crystal	symmetry	case	theory	remark	result	experimental value
NaMnAs	P4/nmm	-	r2SCAN	-	enthalpy of formation -0.7 eV/atom	-
NbGa3B2	Pmm2	-	r2SCAN	-	total magnetic moment per atom 0.0 μ_B/atom	-
Ba6MgF14	R-3	-	r2SCAN	-	enthalpy of formation -4.1 eV/atom	-
Li2Co	R-3m	-	r2SCAN	-	shear modulus G 18 GPa; modulus of elasticity in tension 48 GPa	-
VAl	Cmmm	-	r2SCAN	-	volume 15 Å^3/atom	-
Mn2NbSi	Fm-3m	-	r2SCAN	-	shear modulus G 49 GPa; modulus of elasticity in tension 131 GPa	-
CuAlSnF7	P1	-	r²SCAN+rVV10	the magnetic order is undecided	maximum local moment m_max 0.75 μ_B; volume magnetization μ0M 0.01 T; abs((N_↑ − N_↓)/(N_↑ + N_↓)) at EF 43 %; energy of the lowest non-ferromagnetic order relative to the ferromagnetic state 2 meV per magnetic atom	-
V3Tc3MnRu	R-3m	-	r²SCAN+rVV10	-	maximum local moment m_max 3.20 μ_B; volume magnetization μ0M 0.34 T; abs((N_↑ − N_↓)/(N_↑ + N_↓)) at EF 44 %; energy of the lowest non-ferromagnetic order relative to the ferromagnetic state 147.5 meV per magnetic atom	-
Cu2Zn3O4	I-42m	-	r2SCAN	-	volume 12 Å^3/atom	-
Mn2Sc2O7	Fd-3m	-	HSE06	-	theoretical direct gap Eg^dir 2.95 eV	-
Sr2Al2O5	P2_1/c	-	r2SCAN	-	theoretical VBM–CBM gap 4.9 eV	-
Sr2CuTaO6	Fm-3m	-	r²SCAN+U	-	theoretical VBM–CBM gap 1.3 eV	-
U2TiC2	P2/c	-	r2SCAN	-	volume 14 Å^3/atom	-
ThFe2B2	I4/mmm	double counting: fixed, bands: pbesol, kelvin: 600	PBEsol+DMFT at 600 K with a fixed double counting	-	proportion of states on the magnetic ions at the poorer edge of the DMFT band gap, defined as 0 if the gap is absent or set by a broad band 0.00 %	-
BiCuO3	R3c	-	r2SCAN	-	B0 127 GPa	-
Ca2CrSiO7·3H2O	R3	-	HSE06	-	theoretical VBM–CBM gap 3.5 eV	-
Ca3Hf2O7	Cmc2_1	-	r2SCAN	-	volume 13 Å^3/atom	-
rock-salt scandium antimonide	Fm-3m	-	r²SCAN+rVV10	-	enthalpy of formation -1.1 eV/atom	formation enthalpy = -224 kJ/mol (298 K, direct synthesis calorimetry)
FeGaGe2	P4/nmm	-	r2SCAN	-	volume 17 Å^3/atom	-
Zn11Fe2O14	R3m	-	r²SCAN+U	-	maximum local moment m_max 4.06 μ_B; energy of the lowest non-ferromagnetic order relative to the ferromagnetic state -135 meV per magnetic atom	-
iron(III) fluoride (FeF3)	Cmcm	-	r²SCAN+U	-	volume 13 Å^3/atom	FeF3 (R-3c): volume = 12.98 Å³/atom (diffraction)
CsYSn4S10	Cm	-	r²SCAN+rVV10	-	enthalpy of formation -0.9 eV/atom	-
Sr2Ag2O3	C2/m	-	r2SCAN	-	D_calc 5.96 g/cm3; energy relative to competing phases 120 meV/atom; cohesive energy 4.24 eV/atom	-
perovskite SrVO3	-	double counting: following, bands: pbesol, kelvin: 600	PBEsol+DMFT at 600 K	-	proportion of states on the magnetic ions at the poorer edge of the DMFT band gap, defined as 0 if the gap is absent or set by a broad band 0.00 %	-